Simulation summary

DFT (PBEsol) gives ordered Zr0.75Ti0.25S2 in Pmm2 a calculated band gap of 0.8 eV. DFT (PBEsol) predicts that LuGa2AlO6 in R3 has a calculated band gap of 3.1 eV. HSE06+D3(BJ) predicts that CdZnS2 in R3m has a calculated band gap of 2.4 eV. DFT (PBE) predicts that Pb3HfTi2O9 in P4/mmm has a calculated band gap of 1.7 eV. LDA (VWN) gives HfZr5N6 in P-6m2 a calculated band gap of 0.0 eV. HSE06 hybrid DFT predicts that β-SiBr4 (+1.5% uniaxial strain along [001], other dimensions held) has a calculated band gap of 5.3 eV. DFT (PBEsol) gives TaSi2CGe2 in P3m1 (on the lattice of PbSi2CGe2) a calculated band gap of 0.0 eV. LDA (VWN) predicts that K4SrSe2F2 in P4/mmm (+2.4% uniaxial strain along [001]) has a calculated band gap of 1.1 eV. GW (G₀W₀@PBE) predicts that wurtzite AlP (at 1 GPa) has a calculated band gap of 2.8 eV. When AlP (zincblende, F-43m) at ambient pressure is measured, the band gap is 2.45 eV (298 K, indirect). DFT (PBE) gives Hf3SiO8 in C2/m a calculated band gap of 2.7 eV. HSE06 hybrid DFT predicts that MoSeS in P-3m1 has a calculated band gap of 1.0 eV. In experiments on MoSeS (P3m1), the optical gap is 1.68 eV (film, 1 layer, photoluminescence). r2SCAN meta-GGA gives YSc2GaN4 in P4/mmm (on the lattice of YSc2InN4) a calculated band gap of 0.8 eV. DFT (PBEsol) gives BaPbSn2O6 in I4mm (remark: doubtful) a calculated band gap of 1.1 eV. PBE+SOC gives NaCl-type LaS a calculated band gap of 0.0 eV. As measured, LaS (Fm-3m) has a band gap of 0 eV (a metal, no gap). revPBE predicts that Ru3Co2Al5 in P2/m (+1% uniaxial strain along [100]) has a calculated band gap of 0.0 eV. RPBE gives ordered Sn0.25Si0.75O2 in P3 a calculated band gap of 3.6 eV.